Crystal & Space group & Case & observed & Functional & Result \\
\hline
wurtzite GaN & P63mc & +0.75% biaxial strain in the (0001) plane & unstrained GaN (P63mc): volume = 11.52 Å³/atom (diffraction) & PET-OMat-S (machine-learned potential) & average volume per atom 11.9 Å³ per atom \\
trigonal Ga$_{3}$AsSb$_{2}$ & P3m1 & +1.2% uniaxial strain along [1-100] & - & LDA & calculated energy gap 0.00 eV \\
tetragonal GeTiO$_{4}$ & I4$_{1}$md & - & - & GGA-PBE & volumetric mass density 4.976 g/cc; mean nearest-neighbour distance 1.920 Å; a 6.438 Å; cell parameter along the c axis 5.942 Å; mean distance d$_{avg}$ of the 6 nearest atoms from the Ti site 1.970 Å \\
Ga2AsSb & R3m & on the lattice of In2AsSb & unstrained GaAs0.5Sb0.5 (alloy, F-43m): band gap = 0.81 eV & r2SCAN+D3(BJ) & calculated energy gap 0.00 eV \\
Cs2AgInCl6 double perovskite & - & - & - & GGA-PBE & lowest q = 0 optical phonon frequency ν$_{opt}$ (minus sign if imaginary) 32.66 1/cm \\
trigonal Cu$_{2}$InGaO$_{4}$ & P$\bar{3}$m1 & -1% uniaxial strain along [0001] & - & GGA-PBEsol & avg. transverse strain ε$_{T}$ 0.420 % \\
orthorhombic HfTi$_{3}$Si$_{4}$ & Pmmm & -2.25% uniaxial strain along [001], other dimensions held & - & GGA-PBEsol & average DOS within approximately ±0.2 eV of the Fermi level 0.524 states/eV per atom; energy relative to the unstrained structure 6.420 meV/atom; stress along the uniaxial loading direction (positive for tension) -6.272 GPa \\
hexagonal SrZrSe$_{3}$ & P6$_{3}$/mmc & at 1 GPa & - & GGA-PBEsol & average volume per atom 25.7 Å³ per atom \\
Cu$_{2}$WS$_{4}$ & - & two-dimensional structure & - & GGA-PBEsol & conduction band minimum below the vacuum level 4.08 eV \\
monoclinic In$_{3}$Ga$_{3}$As$_{4}$Sb$_{2}$ & Cm & - & - & GGA-PBEsol & average volume per atom 27.3 Å³ per atom \\
orthorhombic CSi$_{5}$ & Imm2 & - & - & GGA-PBE & average DOS within approximately ±0.2 eV of the Fermi level 0.060 states/eV per atom \\
tetragonal FeMnCdPb & P4mm & at 4.5 GPa & - & GGA-PBEsol & magnetic moment 1.44 μB/atom \\
high-temperature clinoenstatite (MgSiO$_{3}$) & C2/c & +0.5% biaxial strain in the (010) plane & - & GGA-PBE & energy relative to the unstrained structure 0.294 meV/atom; mean in-plane normal stress in the tension-positive convention 1.171 GPa \\
tetragonal K$_{2}$ClF & P4/mmm & - & - & GGA-PBE & average volume per atom 27.3 Å³ per atom \\
w-AlN & - & - & bulk modulus = 207.9 GPa (hexagonal) & GGA-PBEsol & bulk elastic modulus 202 GPa \\
hexagonal TaNbC$_{2}$ & P$\bar{6}$m2 & - & - & GGA-PBEsol & average volume per atom 11.0 Å³ per atom \\